{"formula": "IrP2 (010) surface", "sg": "#14", "case": "8.7 Å film", "xc": "HISS", "theoretical band gap [eV]": 0.00, "lab value": "bulk IrP2 (P21/c): optical gap = 1.1 eV (298 K)"}
{"formula": "Bi3SbSe4Cl4", "sg": "#8", "xc": "DD-r2SCANH", "theoretical band gap [eV]": 1.82}
{"formula": "perite PbBiO2Cl (110) surface", "case": "20.4 Å film", "xc": "HSEsol", "theoretical band gap [eV]": 3.14, "lab value": "PbBiO2Cl (Cmcm): optical gap = 2.45 eV (at an unstated temperature, by diffuse reflectance, on a powder)"}
{"formula": "Mg4Sc3Ag", "sg": "P4/mmm", "case": "(110) surface, 4.9 Å film", "xc": "HSE06", "theoretical band gap [eV]": 0.00}